{"formula": "ZrHf2S6", "sg": "Cm", "xc": "r²SCAN", "average bond length from Zr to its 6 closest atoms [Å]": 2.563, "average bond length from Hf to its 6 closest atoms [Å]": 2.540}
{"formula": "PtSnMo6", "sg": "Pm-3", "xc": "r²SCAN", "volume per atom [Å³ per atom]": 16.0}
{"formula": "Ga4BrCl3", "sg": "Cm", "xc": "rVV10", "density [g/cm³]": 3.567, "⟨d_NN⟩ [Å]": 2.481, "lattice parameter a [Å]": 7.633, "length of lattice vector b [Å]": 9.561, "c-axis lattice parameter [Å]": 6.240, "conventional unit-cell parameter β [°]": 108.0}
{"formula": "Cu4Ag2Pt", "sg": "I4/mmm", "xc": "HSE06", "density of states within about 0.2 eV of the Fermi energy [states/eV per atom]": 0.242}
{"formula": "GaInPoSe2", "sg": "Cc", "xc": "PET-MAD-S 1.6+D3(BJ) (machine-learned potential)", "incompressibility [GPa]": 22}
{"formula": "α-Sn", "sg": "Fd-3m", "case": "+1.6% uniaxial strain along [001]", "xc": "WC", "calculated band gap [eV]": 0.00, "experiment": "unstrained Sn (Fd-3m): band gap = 0 eV (at an unstated temperature)"}
{"formula": "PbSi4C5", "sg": "P3m1", "xc": "r²SCAN", "average electron effective mass [m₀]": 0.39}
{"formula": "Sn4SSeTe2", "sg": "R-3m", "xc": "LDA", "remark": "without LO-TO splitting", "ω_max(Γ) [cm⁻¹]": 193}